First-principles data

* beta-cristobalite SiO2 (I-42d), +1% biaxial strain in the (001) plane: Vashishta (force field) average volume per atom 15 Å³/atom [experiment: unstrained SiO2 (P3121): volume 12.58 Å³/atom (diffraction)]
* ScC2 (P6/mmm): SCAN average volume per atom 8 Å³/atom
* cubic strontium fluoride: LDA average volume per atom 15 Å³/atom [experiment: volume 16.26 Å³/atom (diffraction)]
* rock-salt titanium nitride (Fm-3m): GFN1-xTB (tight binding) average volume per atom 9 Å³/atom [experiment: volume 9.49 Å³/atom (diffraction)]
* AlB2N3 (I-4m2), +1% biaxial strain in the (100) plane: PET-OMat-S (machine-learned potential) average volume per atom 8 Å³/atom
* InAl2P2As (I-4m2), +3% biaxial strain in the (001) plane: HSE06@PBE computed electronic band gap 2.0 eV
* ordered Sr0.5Ca0.5 (P4/mmm): r²SCAN+rVV10 (remark: doubtful: the average over energy may be far from the value at the Fermi level itself, and can even change the other way) average DOS within approximately ±0.4 eV of the Fermi level 1.115 states/eV per atom
* AlSb (F-43m), +1.8% shear strain between [001] and [110]: PBE effective mass of electrons 0.17 m₀ [experiment: unstrained AlSb (F-43m): electron mass 0.3 m_e (approximate)]